Calculated properties

[PBEsol+D3(BJ)] Cs3Bi2Cl9 (cesium nonachlorodibismuthate) (P321): computed widest DOS gap near the Fermi level EF = 3.008 eV, computed energy separation between the highest filled and lowest empty states = 3.008 eV [measured: Cs3Bi2Cl9 (Pnma): optical gap = 3.28 eV (the energy of the exciton peak, at room temperature, by spectroscopic ellipsometry, on a single crystal)]
[r²SCAN] ordered Cd0.875Zn0.125S (Imm2), Hg_{Cd} (site 3 of 4), 1 of 14 replaced: computed widest DOS gap near the Fermi level EF = 0.611 eV, computed energy separation between the highest filled and lowest empty states = 0.611 eV
[HSE] rhombohedral potassium niobate (R3m), Ge_{Nb}, 1 of 7 replaced: computed widest DOS gap near the Fermi level EF = 3.272 eV, computed energy separation between the highest filled and lowest empty states = 0.000 eV
[HSE] Au3TaSe4 (P-43m), neutral V_{Ta}, simulation box of 32 atoms: computed widest DOS gap near the Fermi level EF = 1.447 eV, computed energy separation between the highest filled and lowest empty states = 0.000 eV
[DD-PBE0] Ba3NiO4 (R-3c), H_{O} (next to 1 Ni), 1 of 16 replaced: computed widest DOS gap near the Fermi level EF = 2.643 eV, computed energy separation between the highest filled and lowest empty states = 2.643 eV, total magnetic moment per cell = 7 μB, largest local spin magnetic moment μ_spin = 1.464 μB
[GGA-PBEsol] ordered Ga0.25Al0.75Sb (Pmm2), As_{Sb} (next to 3 Al and 1 Ga), 1 of 16 replaced: computed widest DOS gap near the Fermi level EF = 0.761 eV, computed energy separation between the highest filled and lowest empty states = 0.761 eV
[HSE06+D3(BJ)] cinnabar (mercury sulfide), C_{S}, 1 of 12 replaced (remark: doubtful): computed widest DOS gap near the Fermi level EF = 0.925 eV [measured: undoped HgS (cinnabar (alpha), P3121): band gap = 2.1 eV (direct)]
[HSE] CaY2O4 (Fd-3m), V substituting for Y, 1 in 16 (remark: doubtful): computed widest DOS gap near the Fermi level EF = 3.361 eV
[HISS] MgHg3ZnTe5 (Cm): computed widest DOS gap near the Fermi level EF = 0.851 eV, computed energy separation between the highest filled and lowest empty states = 0.851 eV
[r²SCANh] Cs2Co3S4 (C2/m), K_{Cs}, 1 of 8 replaced: computed widest DOS gap near the Fermi level EF = 1.657 eV, computed energy separation between the highest filled and lowest empty states = 1.657 eV, total magnetic moment per cell = 36 μB, largest local spin magnetic moment μ_spin = 2.579 μB
[r²SCANh] In5Al3P7Sb (Pm): computed widest DOS gap near the Fermi level EF = 1.625 eV, computed energy separation between the highest filled and lowest empty states = 1.625 eV
[HSE] ordered GaP0.625As0.375 (R3m), neutral Ga_{P} (site 2 of 5), simulation box of 48 atoms (remark: doubtful: the moment doesn't fit the electron count, so bands are partly filled on this k-mesh): computed widest DOS gap near the Fermi level EF = 0.952 eV, computed energy separation between the highest filled and lowest empty states = 0.000 eV, total magnetic moment per cell = 1 μB, largest local spin magnetic moment μ_spin = 0.155 μB
[HSE] Mg2CdTeO6 (R3), neutral V_{Mg} (site 2 of 2), simulation box of 40 atoms: computed widest DOS gap near the Fermi level EF = 3.421 eV, computed energy separation between the highest filled and lowest empty states = 0.000 eV, total magnetic moment per cell = 2 μB, largest local spin magnetic moment μ_spin = 0.243 μB
[HSE] Ba2LaTaO6 (R-3), Cs_{Ba}, Cs doping level: 12.5%: computed widest DOS gap near the Fermi level EF = 4.901 eV, computed energy separation between the highest filled and lowest empty states = 0.000 eV, total magnetic moment per cell = 1 μB, largest local spin magnetic moment μ_spin = 0.083 μB
[HSE06+D3(BJ)] PH4I (P4/nmm), Sb_{P}, 1 of 8 replaced: computed widest DOS gap near the Fermi level EF = 4.734 eV, computed energy separation between the highest filled and lowest empty states = 4.734 eV
[r²SCAN] InGaSeTe, Cd_{In} in a sheet, 1 of 9 replaced: computed widest DOS gap near the Fermi level EF = 0.764 eV, computed energy separation between the highest filled and lowest empty states = 0.000 eV
[HSE] KO2Cl (Cmcm), Br_{Cl}, 1 of 8 replaced: computed widest DOS gap near the Fermi level EF = 3.747 eV, computed energy separation between the highest filled and lowest empty states = 3.747 eV
[r²SCAN+D4] SrMgSe2 (R-3m), Lu substituting for Sr, 1 in 7: computed widest DOS gap near the Fermi level EF = 2.685 eV, computed energy separation between the highest filled and lowest empty states = 0.000 eV
[GW (G0W0 from r²SCAN)] B-Ta2O5 (C2/c), Mo substituting for Ta, 25% Mo: computed widest DOS gap near the Fermi level EF = 1.958 eV, computed energy separation between the highest filled and lowest empty states = 1.552 eV [measured: undoped Ta2O5 (phase not stated): band gap = 3.9 eV]
[DSH] SrCa2Te3 (P-3m1), P_{Te} (next to 6 Ca), P doping level: 8.33% (remark: doubtful: the run may have ended in a false, metastable or unconverged electronic or spin state): computed widest DOS gap near the Fermi level EF = 2.094 eV, computed energy separation between the highest filled and lowest empty states = 0.000 eV, total magnetic moment per cell = 0.500 μB
[HSE06+D3(BJ)] Sn3PtS6Se2 (P3m1): computed widest DOS gap near the Fermi level EF = 1.031 eV, computed energy separation between the highest filled and lowest empty states = 1.031 eV
[WC] mullite-type Bi2Al4O9: computed widest DOS gap near the Fermi level EF = 2.727 eV, computed energy separation between the highest filled and lowest empty states = 2.727 eV
[HSE] ζ-niobium(V) oxide, Sc_{Nb}, 1 of 8 replaced: computed widest DOS gap near the Fermi level EF = 2.152 eV, computed energy separation between the highest filled and lowest empty states = 2.152 eV, total magnetic moment per cell = 2 μB, largest local spin magnetic moment μ_spin = 0.810 μB [measured: undoped Nb2O5 (orthorhombic, Pbam): band gap = 3.5 eV]
[GGA-PBEsol] MgLa2GeO6 (R-3), neutral Mg-on-La antisite, 30-atom cell: computed widest DOS gap near the Fermi level EF = 4.188 eV, computed energy separation between the highest filled and lowest empty states = 0.000 eV
[r²SCAN] InAl3P3As (Amm2): computed widest DOS gap near the Fermi level EF = 1.261 eV, computed energy separation between the highest filled and lowest empty states = 1.261 eV
[M06-SX] ordered InP0.625Sb0.375 (Pm), As_{Sb} (site 1 of 3), 1 of 6 replaced: computed widest DOS gap near the Fermi level EF = 0.227 eV, computed energy separation between the highest filled and lowest empty states = 0.227 eV
[r²SCAN] Ga5AlP4As2 (Pm): computed widest DOS gap near the Fermi level EF = 1.650 eV, computed energy separation between the highest filled and lowest empty states = 1.650 eV
[r²SCAN+rVV10+SOC] BaBi2O6 (Fddd), Mo_{Bi}, 1 of 8 replaced: computed widest DOS gap near the Fermi level EF = 1.410 eV, computed energy separation between the highest filled and lowest empty states = 0.000 eV [measured: undoped BaBi2O6 (PbSb2O6 type, P-31m): band gap = 1.93 eV]
[revM06] Cs2ZrBr5I (I4mm): computed widest DOS gap near the Fermi level EF = 5.015 eV, computed energy separation between the highest filled and lowest empty states = 5.015 eV
[HSE] In4GaP2Sb3 (P1), Zn_{In} (site 1 of 4), 1 of 16 replaced: computed widest DOS gap near the Fermi level EF = 0.305 eV, computed energy separation between the highest filled and lowest empty states = 0.000 eV
[HSEsol] La2Zr2O7 (Fd-3m): computed widest DOS gap near the Fermi level EF = 5.573 eV, computed energy separation between the highest filled and lowest empty states = 5.573 eV
[optB88-vdW] InNbO4 (P2/c): computed widest DOS gap near the Fermi level EF = 3.311 eV, computed energy separation between the highest filled and lowest empty states = 3.311 eV